Calculated properties

1. In<sub>2</sub>Ga<sub>2</sub>AsSb<sub>3</sub> (space group R3m, No. 160), Pb on the In site (site 2 of 2), 1 out of 8: r2SCAN length of lattice vector a 4.436 Å, c-axis length 43.51 Å, mean dopant–neighbour distance over the 4 closest atoms 2.899 Å, volumetric strain based on volume per atom 1.338 %
2. diamond (carbon), (110) surface, H-capped slab of thickness 15.1 Å: HSE06@PBE computed band-gap energy 2.72 eV; vs experimental value: bulk C (diamond, Fd-3m): band gap = 5.48 eV (298 K)
3. cubic perovskite potassium tantalate: PBE0 computed maximum gap around the Fermi energy 4.250 eV, computed HOMO-LUMO energy gap ΔE<sub>HL</sub> 4.250 eV; vs experimental value: band gap = 3.5 eV (powder, diffuse reflectance)
4. lithium fluoride (001) surface, film thickness 5.9 Å: PBE E<sub>vac</sub> − E<sub>VBM</sub> 7.63 eV; vs experimental value: LiF (Fm-3m): ionisation energy = 12 eV (approximate value, top of F 2p valence band)
5. Au<sub>3</sub>AgIn (11-20) surface (space group P3m1, No. 156), film thickness 6.9 Å: PBEsol (remark: doubtful: it includes the strain energy of another functional's geometry) E<sub>surf</sub> 0.89 J/m2
6. PtPdGeSi (010) surface (space group P2<sub>1</sub>/m, No. 11), film thickness 5.4 Å: PBEsol electron work function 4.59 eV
7. Mo<sub>4</sub>S<sub>2</sub>Se<sub>5</sub>Te (space group P3m1, No. 156), Cl on the S site (site 1 of 2), 1 out of 6: r2SCAN+D3(BJ) substitutional energy 1.00 eV
8. Mg<sub>3</sub>Hg<sub>2</sub>S<sub>2</sub>Te<sub>3</sub> (space group Cm, No. 8): LDA CBM effective mass 0.11 m0
9. TiMo<sub>3</sub>N<sub>2</sub> (100) surface (space group Imm2, No. 44), film thickness 6.4 Å: PBE electron work function 3.92 eV
10. MgY<sub>2</sub>C<sub>2</sub> (11-20) surface (space group P-6m2, No. 187), film thickness 7.5 Å: LDA (remark: doubtful: it includes the strain energy of another functional's geometry) E<sub>surf</sub> 1.37 J/m2
11. Li<sub>2</sub>ZrTeO<sub>6</sub> (space group R3, No. 146), Se on the Te site, 1 out of 4: HSE06 computed maximum gap around the Fermi energy 3.970 eV, computed HOMO-LUMO energy gap ΔE<sub>HL</sub> 3.970 eV; vs experimental value: undoped Li2ZrTeO6 (R3): band gap = 4.06 eV
12. CaCuH3 (space group Pm-3m), Ga substituting for Cu, 1 in 8: PBE (remark: doubtful: it includes the strain energy of another functional's geometry) substitutional energy 1.84 eV
13. double perovskite strontium nickel tungstate (100) surface (space group I4/m, No. 87), film thickness 5.6 Å: PBE (remark: not the ground state) average nearest-neighbour interatomic distance 1.961 Å, film thickness (nucleus to nucleus) 5.211 Å, shortest interatomic contact 1.791 Å
14. A15 Nb3Sn (space group Pm-3n), Pb substituting for Sn, 1 in 8: PBEsol substitutional energy 1.11 eV
15. TiNiSi<sub>4</sub> (space group P4/mmm, No. 123), Cu on the Ni site, 1 out of 4: PBEsol electronic DOS in a window of about ±0.4 eV centered on the Fermi energy 0.304 states/eV per atom
16. Pb<sub>2</sub>SeTe (space group P4/mmm, No. 123): HSE06 computed band-gap energy 0.61 eV; vs experimental value: PbSe0.5Te0.5 (alloy, Fm-3m): band gap = 0.3 eV (300 K, optical gap)